1. monoclinic SbTeI (space group No. 12): revPBE+D3 average volume per atom 33.2 A^3/atom; vs experiment: volume 34.63 Å³/atom (diffraction)
2. CaZnOS (space group P63mc): HSE06 average volume per atom 17.4 A^3/atom
3. orthorhombic PtSi (space group No. 62): r²SCAN+rVV10 average volume per atom 14.9 A^3/atom; vs experiment: volume 14.95 Å³/atom (diffraction)
4. hexagonal VCo3 (space group No. 194): HSE06 average volume per atom 12.7 A^3/atom; vs experiment: VCo3 (P6/mmm): volume 11.21 Å³/atom (diffraction)
5. triclinic KAg2SbS3 (space group No. 2): r²SCAN+D4 average volume per atom 24.5 A^3/atom; vs experiment: volume 24.70 Å³/atom (293 K, diffraction)
6. tetragonal HfAu2 (space group No. 139): AM05 average volume per atom 17.8 A^3/atom
7. δ-MoN (space group P63mc): HSE06+D3 average volume per atom 9.6 A^3/atom; vs experiment: volume 10.01 Å³/atom (diffraction)
8. orthorhombic Ba3GeS5 (space group No. 62): SCAN average volume per atom 27.9 A^3/atom; vs experiment: volume 27.49 Å³/atom (296 K, diffraction)